formula, space group, system, method, remark, result, observed
CrZn3As2Cl2, Cmm2, -, MACE-MPA-0 (machine-learned potential), without LO-TO splitting, ω_max(Γ) 270 cm-1, -
Y2ScGaN4, R-3m, -, DFT (LDA), without LO-TO splitting, ω_max(Γ) 616 cm-1, -
NaBiSeTe, P3m1, -, MACE-MPA-0 (machine-learned potential), doubtful: it relaxed to a cell whose proportions differ from the given one's by over 8%, volume per atom 38.3 Å³/atom, -
WMo3S8, Cm, "ε = +2% along [010], all other strain components zero", r2SCAN+rVV10, -, computed band gap 0.86 eV, -
Si2GeO6, C222, external pressure of 5 GPa, DFT (r2SCAN), -, lattice parameter a 5.063 Å; unit-cell parameter b 8.833 Å; lattice parameter c 5.624 Å; ρ 2.968 g/cm³; mean nearest-neighbour distance 1.610 Å; minimum first-shell distance around Si 1.593 Å, -
ZrSiGeC, R3m, -, PET-OMAD-S (machine-learned potential), -, G_H 20.34 GPa; E_VRH 57.49 GPa; elastic modulus C11 153.2 GPa; elastic modulus C12 96.62 GPa; elastic modulus C13 82.01 GPa; elastic modulus C33 162.4 GPa, -
Zr4In2CN, P-3m1, -, PET-OMat-S (machine-learned potential), -, G_H 68.31 GPa; E_VRH 171.0 GPa; elastic modulus C11 211.0 GPa; elastic modulus C12 76.36 GPa; elastic modulus C13 62.70 GPa; elastic modulus C33 209.2 GPa, -
GeSb2SeTe3, -, "isolated sheet, isotropic in-plane strain of +4%", optB88-vdW, doubtful, ionization potential 4.94 eV, -
Ge3Si3N8, Pm, -2.4% (100) biaxial strain, DFT-PBE, -, computed minimum direct band gap 3.166 eV, -
V3GeTe5Se, Fmm2, +3% shear strain between [010] and [001], DFT-PBE, -, m_e* 0.50 m_0, -
Pb2GeSi, C222, -, DFT-PBEsol, -, mean density of states in a window of roughly ±0.2 eV centred on E_F 0.484 states/eV per atom; average band velocity magnitude at E_F 10.50 10⁵ m/s, -
VSnSe4, P2/m, -, DFT (LDA), doubtful: it includes the strain energy of another functional's geometry, enthalpy of formation -0.48 eV per atom, -
β-tin nitride, P6_3/m, uniaxial strain ∥ [11-20]: +1.5%, MACE-MPA-0 (machine-learned potential), -, strain energy per atom 1.268 meV atom⁻¹; longitudinal stress in uniaxial tension (+) or compression (−) 1.560 GPa, -
Hf2ZrTiO8, Pm, -1.6% biaxial strain in the (001) plane, DFT-PBEsol, -, lattice parameter a 5.239 Å; unit-cell parameter b 3.339 Å; lattice parameter c 7.659 Å; ρ 7.971 g/cm³; mean nearest-neighbour distance 2.019 Å; minimum first-shell distance around O 1.946 Å, -
wurtzite AlSb, P63mc, -, GW (G0W0@PBE), -, computed band gap 1.65 eV, "AlSb (phase not stated): band gap = 1.65 eV (77 K, indirect)"
Li2NbO2, C2/m, -, DFT-PBEsol, -, enthalpy of formation -1.82 eV per atom, -
Bi4PO4Br, C2/m, -, AM05, -, computed minimum direct band gap 0.261 eV, -
CdMnSSe, Cm, -1% biaxial strain in the (001) plane, DFT-PBEsol, -, net magnetic moment μ 1.25 μ_B/atom, -
LaYNb2O8, C2, -, DFT-PBEsol, -, minimum first-shell distance around O 1.849 Å; maximum distance from O to its first-shell neighbors 1.931 Å, -
B1 gallium nitride, -, uniaxial strain ∥ [111]: -0.8%, DFT (r2SCAN), -, computed minimum direct band gap 3.344 eV, "unstrained GaN (wurtzite, P63mc): band gap = 3.5 eV"
Ga5AlAs6, Cm, -0.5% (001) biaxial strain, HSE06@PBE, -, computed minimum direct band gap 1.381 eV, -
Sn3Ge3N8, R3, -, DFT-PBE, doubtful, direction-averaged hole mass m_h (harmonic mean) 1.718 m_0, -
CrRuAs2, Pmc2_1, keeping the CrFeAs2 lattice, DFT-PBE, -, mean density of states in a window of roughly ±0.2 eV centred on E_F 0.593 states/eV per atom; spin polarization ratio near the Fermi energy 2.04 %; largest atomic spin magnetic moment 1.414 Bohr magnetons, -
NbSTe, P-3m1, P3m1 order with 25% unlike pairs, PBE+D3(BJ), -, mean density of states in a window of roughly ±0.4 eV centred on E_F 0.681 states/eV per atom; relative energy vs. the P-6m2 ordering with 30% heteroatomic pairs -19.55 meV atom⁻¹, -